DFT results

At the PBE level, BaAlSiH in P3m1 (-1% biaxial strain in the (0001) plane) shows a lowest optical phonon at the zone centre (negative if imaginary) of 136.6 cm⁻¹.
At the PET-OMat-S (machine-learned potential) level, NiCoRu in No. 156 shows a lowest optical phonon at the zone centre (negative if imaginary) of 115.6 cm⁻¹.
At the PBE+D3 level, Al$_{2}$Ga$_{3}$P$_{2}$Sb$_{3}$ in No. 44 shows a lowest optical phonon at the zone centre (negative if imaginary) of 58.31 cm⁻¹.
According to PBEsol, Zn$_{3}$S$_{2}$Se in No. 156 has a lowest optical phonon at the zone centre (negative if imaginary) of 52.77 cm⁻¹.
According to PET-OMAD-S (machine-learned potential), WCu in P4/mmm (-1% biaxial strain in the (001) plane) has a lowest optical phonon at the zone centre (negative if imaginary) of 143.8 cm⁻¹.
At the PET-OMAD-S (machine-learned potential) level, InHg in No. 166 ((0001)-plane biaxial strain: -2.4%) shows a lowest optical phonon at the zone centre (negative if imaginary) of 61.24 cm⁻¹.
According to MACE-MPA-0 (machine-learned potential), Ti$_{2}$LuLaO$_{6}$ in No. 123 has a lowest optical phonon at the zone centre (negative if imaginary) of -137.2 cm⁻¹.
At the PBE level, Zn$_{3}$MgO$_{4}$ in No. 156 (ε = -3% along [0001], all other strain components zero) shows a lowest optical phonon at the zone centre (negative if imaginary) of 72.49 cm⁻¹.
At the PET-MAD-S 1.6 (machine-learned potential) level, Al$_{6}$N$_{5}$Sb in No. 156 shows a lowest optical phonon at the zone centre (negative if imaginary) of 38.26 cm⁻¹.
According to PET-OMat-S (machine-learned potential), PtCo$_{2}$FeB$_{4}$ in No. 6 has a lowest optical phonon at the zone centre (negative if imaginary) of 122.0 cm⁻¹.
At the MACE-MPA-0 (machine-learned potential) level, Co$_{2}$Fe$_{2}$Mn in No. 69 (remark: doubtful: it relaxed to a cell whose proportions differ from the given one's by over 8%) shows a lowest optical phonon at the zone centre (negative if imaginary) of 57.17 cm⁻¹.
According to PBEsol, Y2Al3N5 in Immm (on the lattice of Y2Sc3N5) has a lowest optical phonon at the zone centre (negative if imaginary) of -300.0 cm⁻¹.
At the r2SCAN level, Zr2Fe in I4/mcm (+1% uniaxial strain along [100]) shows a lowest optical phonon at the zone centre (negative if imaginary) of 77.79 cm⁻¹.
At the MACE-MPA-0 (machine-learned potential) level, Ni$_{3}$PtGe$_{4}$ in No. 6 shows a lowest optical phonon at the zone centre (negative if imaginary) of 74.47 cm⁻¹.
At the PBE level, Al$_{2}$AsSb in No. 115 shows a lowest optical phonon at the zone centre (negative if imaginary) of 78.99 cm⁻¹.
At the PBEsol level, WN2 in P-6m2 shows a lowest optical phonon at the zone centre (negative if imaginary) of 563.1 cm⁻¹, a mean electronic relative permittivity of 13.64 and a long-wavelength refractive index (mean over directions) of 3.694.
At the MACE-MPA-0 (machine-learned potential) level, Pd$_{2}$CoRuSi$_{8}$ in No. 99 shows a lowest optical phonon at the zone centre (negative if imaginary) of -27.76 cm⁻¹.
According to PET-OMat-S+D3(BJ) (machine-learned potential), GaInN$_{2}$ in No. 156 (applied [0001]–[1$\bar{1}$00] shear of +1.2%) has a lowest optical phonon at the zone centre (negative if imaginary) of 108.0 cm⁻¹.
According to MACE-MPA-0 (machine-learned potential), HfWCN in R3m has a lowest optical phonon at the zone centre (negative if imaginary) of 53.50 cm⁻¹.
According to LDA, BiTe in No. 225 ((110)-plane biaxial strain: +0.5%) has a lowest optical phonon at the zone centre (negative if imaginary) of 104.4 cm⁻¹.
According to PBEsol, CdS in P63mc has a lowest optical phonon at the zone centre (negative if imaginary) of 33.66 cm⁻¹.
At the PET-MAD-S 1.6+D3(BJ) (machine-learned potential) level, ScAuCl$_{4}$ in No. 12 shows a lowest optical phonon at the zone centre (negative if imaginary) of -113.1 cm⁻¹.
At the PET-OMat-S (machine-learned potential) level, NbSi$_{4}$C$_{5}$ in No. 119 shows a lowest optical phonon at the zone centre (negative if imaginary) of 121.8 cm⁻¹.
At the PET-MAD-S 1.6 (machine-learned potential) level, Sn3TeSe5 in P31m shows a lowest optical phonon at the zone centre (negative if imaginary) of 56.76 cm⁻¹.
According to PBE, MgCaF$_{4}$ in No. 65 ([100] axis strained uniaxially by +2.4%) has a lowest optical phonon at the zone centre (negative if imaginary) of 75.86 cm⁻¹, a mean electronic relative permittivity of 2.039 and a long-wavelength refractive index (mean over directions) of 1.428.
According to PBEsol, Al$_{2}$InGaN$_{4}$ in No. 10 has a lowest optical phonon at the zone centre (negative if imaginary) of 131.9 cm⁻¹.
According to r²SCAN+D3(BJ), trigonal Te in No. 154 has a lowest optical phonon at the zone centre (negative if imaginary) of 89.25 cm⁻¹.
At the r2SCAN level, TaPd3 in Pm-3m (on the lattice of TaRh3) shows a lowest optical phonon at the zone centre (negative if imaginary) of 126.6 cm⁻¹.
Experiment gives unstrained LaBO3 (Pnma) a refractive index of 1.8 (powder, at 589 nm, least principal value, grain immersion in white light). According to PBE, monoclinic LaBO$_{3}$ ([001] axis strained uniaxially by -2%) has a lowest optical phonon at the zone centre (negative if imaginary) of 75.63 cm⁻¹, a mean electronic relative permittivity of 3.713 and a long-wavelength refractive index (mean over directions) of 1.927.
At the PET-OMat-S (machine-learned potential) level, chalcopyrite GaLiSe$_{2}$ shows a lowest optical phonon at the zone centre (negative if imaginary) of 72.11 cm⁻¹.
According to PET-OMat-S (machine-learned potential), Pd$_{2}$Pt$_{4}$GeSi$_{2}$ in No. 71 has a lowest optical phonon at the zone centre (negative if imaginary) of 62.43 cm⁻¹.
According to PBEsol, FeMgO$_{2}$ in No. 166 has a lowest optical phonon at the zone centre (negative if imaginary) of 200.1 cm⁻¹.